First-principles data

rhombohedral ZnMgSe2 (R3m, rhombohedral), (11-20) facet, 12.4 Å slab by DFT (PBE) → mean distance to the nearest neighbour 2.479 Å, distance between the film's outermost nuclei 10.89 Å, shortest distance between two atoms 2.403 Å
orthorhombic VTiO4 (Cmmm, orthorhombic), (100) facet, 9.7 Å slab by DFT (PBEsol) → density of states within about 0.2 eV of the Fermi level 0.347 states/eV per atom, spin polarisation near the Fermi level 91.70 %, largest spin moment on one atom 0.974 μB
ScCuTe2 (P3m1), (11-20) surface, 8.5 Å film by DFT (PBE) → surface energy 0.36 J/m2
cubic tin diselenide (SnSe2) (Fd-3m, cubic) by DFT (r2SCAN) → longitudinal speed of sound in a polycrystal 3.497 km/s, transverse speed of sound in a polycrystal 2.053 km/s, elastic Debye temperature 225.1 K [experiment: SnSe2 (1T, CdI2-type, P-3m1): Debye temperature 180 K (powder, calorimetric, low-temperature heat capacity)]